Q: What does HSE06 give for Ca2PO3N [Pnma, no. 62]?
A: The calculated minimum direct band gap is 5.48 eV.

In experiments on Ta2O5 (Amm2), the band gap is 4.0 eV (powder, diffuse reflectance). In experiments on Ta2O5 (phase not stated), the band gap is 4.0 eV (approximate).
Q: What does HSE06 give for Ta2O5 [C2, no. 5]?
A: The calculated minimum direct band gap is 4.31 eV and the calculated band gap with SOC is 3.80 eV.

In experiments on Na2MoO4 (Fd-3m), the optical gap is 4.57 eV (absorption edge from [F(R)hv]^2 plot, UV-Vis diffuse reflectance).
Q: What does HSE06 give for spinel Na2MoO4?
A: The calculated minimum direct band gap is 6.00 eV.

Q: What does HSEsol give for Rb2SnO3 [Cmcm, no. 63]?
A: The calculated minimum direct band gap is 4.02 eV, the calculated band gap with SOC is 4.02 eV, the ρ is 5.03 g/cm^3 and the energy above the convex hull of competing phases is -35 meV atom⁻¹.